Calculated properties

Na2CO3 [C2/m] | MACE-MPA-0 (machine-learned potential) | mean atomic volume 12.2 A^3/atom [measured: volume 11.56 Å³/atom (295 K, diffraction)]
ZnLi [Pm-3m] | PET-OMat-S (machine-learned potential) | mean atomic volume 14.7 A^3/atom [measured: ZnLi (Fd-3m): volume 15.14 Å³/atom (diffraction)]
Al4P2AsBi [Pmm2], under 1.5 GPa pressure | PET-OMat-S (machine-learned potential) | mean atomic volume 23.6 A^3/atom
ZnBeSe2 [P3m1] | PET-OMat-S+D3(BJ) (machine-learned potential) | mean atomic volume 19.6 A^3/atom
pyrochlore La2Ti2O7 [Fd-3m] | PBEsol | mean atomic volume 12.7 A^3/atom [measured: La2Ti2O7 (P21): volume 12.65 Å³/atom (diffraction)]
Sn3Cu [Pm-3m] | PET-OMat-S (machine-learned potential) | mean atomic volume 23.8 A^3/atom
Zr2GeSiO8 [I-4], -1% biaxial strain in the (100) plane | PBE | mean atomic volume 10.3 A^3/atom
Zr2Hf3S10 [C2/m], uniaxial [010] strain of +2% | PET-OMat-S+D3(BJ) (machine-learned potential) | mean atomic volume 21.9 A^3/atom
NiCo3Si8 [Pm-3m] | PBE | mean atomic volume 12.9 A^3/atom
HfAl2MgO6 [R32] | PBEsol | mean atomic volume 9.4 A^3/atom
Co2PdTiSi4 [Pm], under 8 GPa pressure | PET-MAD-S 1.6 (machine-learned potential) | mean atomic volume 12.2 A^3/atom
AlGaSc2N4 [P3m1] | PET-OMAD-S+D3(BJ) (machine-learned potential) | mean atomic volume 12.2 A^3/atom
PdPtFeMn [P4mm] | PBEsol (remark: not the ground state) | mean atomic volume 13.9 A^3/atom
MoNiCa2O6 [Fm-3m] | PET-OMat-S (machine-learned potential) | mean atomic volume 12.0 A^3/atom
AlAgPtRu2 [I4mm], uniaxial [110] strain of +3% | WC | mean atomic volume 14.6 A^3/atom
rock-salt GaN [Fm-3m], -3% (001) biaxial strain | GFN1-xTB (tight binding) | mean atomic volume 10.6 A^3/atom [measured: unstrained GaN (P63mc): volume 11.52 Å³/atom (diffraction)]
hexagonal GeSb4Te7 [P-3m1], +2.4% biaxial strain in the (0001) plane | rev-vdW-DF2 | mean atomic volume 33.6 A^3/atom
Mo2SSe3 [P-3m1] | SevenNet-l3i5+D3(BJ) (machine-learned potential) | mean atomic volume 19.4 A^3/atom
Li2NiAlO4 [C2/m], -3% biaxial strain in the (001) plane | PBEsol | mean atomic volume 7.9 A^3/atom
NiCo2Ru2Si10 [R3m], +1% (0001) biaxial strain | PBEsol | mean atomic volume 13.6 A^3/atom
ZnCdSSe [Pmm2] | PET-MAD-S 1.6 (machine-learned potential) | mean atomic volume 23.9 A^3/atom
Zr2TiVSi4 [Pmm2] | PBEsol | mean atomic volume 15.8 A^3/atom
Ge2SSe [P21/m], uniaxial [010] strain of +0.75% | LDA | mean atomic volume 20.1 A^3/atom
In4Ga3As7 [R3m], -3% biaxial strain in the (0001) plane | r²SCAN | mean atomic volume 24.9 A^3/atom